With GGA-PBEsol, we obtain for a (110)-oriented film of Cl1 K1 (~8 Å thick, outermost K replaced by Na) a computed E$_{gap}$ of 3.41 eV.
Calculations on Bi2 Te3 (R$\bar{3}$m, rhombohedral) with PBE+D3(BJ) (remark: doubtful: the gap is so narrow that the bands may be inverted) yield an average electron effective mass of 0.09 m_e. Experimentally, it has an electron mass of 0.58 m_e (tetradymite, density-of-states).
Calculations on Na1 O2 Ti1 (R3m, rhombohedral) with r2SCAN+rVV10 yield a DOS within ~0.4 eV of E$_F$ of 0.473 states/eV per atom.
With PBE+D3(BJ), we obtain for Bi1 Br2 O2 Sb1 (Imma, orthorhombic) an enthalpy of formation of -1.27 eV per atom.
With WC, we obtain for the (110) face of Mo1 Ni4 (I4/m, tetragonal) (film thickness 8.1 Å) a DOS within ~0.2 eV of E$_F$ of 1.295 states/eV per atom.
Calculations on the (010) face of ordered Ta$_{0.5}$Nb$_{0.5}$Al$_3$ (C2/m, monoclinic) (film thickness 3.8 Å) with GGA-PBEsol yield a ⟨d$_{NN}$⟩ of 2.648 angstrom, a separation of the film's two opposite outermost atomic planes of 1.921 angstrom and a minimum nearest-neighbour distance of 2.618 angstrom.
With PET-OMat-S (machine-learned potential), we obtain for a substitutional Sn impurity at the Al site (site 1 of 2) in Al2 Nb1 Ni1 (I$\bar{4}$m2, tetragonal) (substituted fraction x = 1/18) a substitution energy of 0.94 eV.
Calculations on a substitutional As impurity at the S site in Au1 Na3 S2 (R$\bar{3}$c, rhombohedral) (25% As substitution) with r²SCAN yield a net magnetic moment of the simulation cell (spin only) of 1 Bohr magnetons and a largest on-site spin moment of 0.308 Bohr magnetons.
With GGA-PBEsol, we obtain for Ag5 Pd1 Sn2 (Pmm2, orthorhombic) an atomic volume of 17.6 Å³/atom.
With HSE06@PBE, we obtain for the (010) face of B2 In1 N4 Y1 (Cm, monoclinic) (film thickness 4.3 Å) a conduction band minimum below the vacuum level of 3.23 eV.
Calculations on a substitutional Sb impurity at the Te site (next to 2 Cd, 1 Mg and 1 Zn) in ordered Mg$_{0.25}$Cd$_{0.5}$Zn$_{0.125}$Hg$_{0.125}$Te (Imm2, orthorhombic) (12.5% Sb substitution) with GGA-PBE yield a lattice parameter along the a axis of 9.279 angstrom, a unit-cell parameter b of 9.189 angstrom, a c lattice constant of 13.08 angstrom, an average bond length at the dopant site (4 nearest neighbors) of 2.771 angstrom and a relative variation of the volume per atom of -0.294 %.
Calculations on C1 Ge1 Si4 (P3m1, trigonal) with PET-MAD-S 1.6 (machine-learned potential) (remark: without LO-TO splitting) yield a highest-frequency Γ mode without LO–TO splitting of 742 cm^-1.
With PW91, we obtain for As1 Ga2 In1 P2 (Imm2, orthorhombic) an atomic volume of 24.0 Å³/atom.
With Tersoff (force field), we obtain for 2H-SiC (P6$_3$mc, hexagonal) a Hill shear modulus of 183.0 GPa, an E$_{VRH}$ of 431.7 GPa, a mixing energy relative to Si and C in the P63/mmc structure of -338.4 meV atom⁻¹, a Voigt-Reuss-Hill Poisson ratio ν$_{VRH}$ of 0.179, an isotropic aggregate V$_P$ of 12.07 km/s and a transverse acoustic velocity v$_T$ in polycrystalline form of 7.545 km/s. Experiment gives SiC (phase not stated) a shear modulus of 181 GPa (sublimed, 3.157 g/cm3), a Young's modulus of 480 GPa, a Poisson's ratio of 0.17 (single crystal) and a transverse speed of sound of 7640 m/s (ceramic, density 3.1 g/cm3, acoustic microscopy pulse echo). Experiment gives SiC (α, P63mc) a longitudinal speed of sound of 12200 m/s (ceramic).
With r²SCAN, we obtain for a neutral Zr antisite on the Na site (site 2 of 2) in F8 Na3 Zr1 (Cmcm, orthorhombic) (supercell of 24 atoms) a computed largest E$_g$ near the Fermi energy of 4.033 eV and a computed occupied-unoccupied gap of 0.296 eV.
Calculations on tetragonal rutile SnO$_2$ with CHGNet 0.3.0 (machine-learned potential) yield an atomic volume of 12.6 Å³/atom. Experimentally, it has a volume of 11.92 Å³/atom (diffraction).
With GGA-PBEsol, we obtain for the (001) surface of rock-salt InN (Fm-3m) (7.0 Å film) a γ$_{surf}$ of 0.93 J/m^2.
With MACE-MPA-0+D3(BJ) (machine-learned potential), we obtain for La2 Lu1 O6 Y1 (P3m1, trigonal) a C11 of 186.7 GPa, a C12 of 148.7 GPa, a C13 of 88.10 GPa, a C33 of 156.7 GPa and a C44 of 64.64 GPa.
Calculations on the (0001) face of rhombohedral Sb (R$\bar{3}$m, rhombohedral) (film thickness 3.7 Å) with DFT-LDA yield a computed min. direct gap of 0.886 eV.
With GGA-PBE, we obtain for Al2 Ga2 O8 Si1 (C2/m, monoclinic) an atomic volume of 10.2 Å³/atom.
With GGA-PBEsol, we obtain for In1 P1 (I$\bar{4}$m2, tetragonal) (with +2% equibiaxial strain applied parallel to (001)) a lattice parameter along the a axis of 4.233 angstrom and a c lattice constant of 5.752 angstrom.
With DFT-LDA, we obtain for the (11$\bar{2}$0) face of ordered In$_{0.5}$Al$_{0.5}$N (P3m1, trigonal) (film thickness 4.9 Å) a computed min. direct gap of 0.712 eV. In the lab, In0.5Al0.5N (alloy, wurtzite, P63mc) shows an optical gap of 2.56 eV (film, sputtered on sapphire, degenerate n-type 10^20-10^21 cm-3, Burstein-Moss shifted).
With PBE+D3(BJ), we obtain for a 2D slab of Bi3 Sb1 Te6 (Cm, monoclinic) (thickness of 2 layers) a cleavage energy of 0.46 J/m^2.
With GGA-PBE, we obtain for C1 Hf1 N1 Nb1 (R3m, rhombohedral) a lattice parameter along the a axis of 3.194 angstrom, a c lattice constant of 15.74 angstrom, a theoretical density of 10.66 g/cc, a ⟨d$_{NN}$⟩ of 2.246 angstrom and a minimum nearest-neighbour distance of 2.221 angstrom.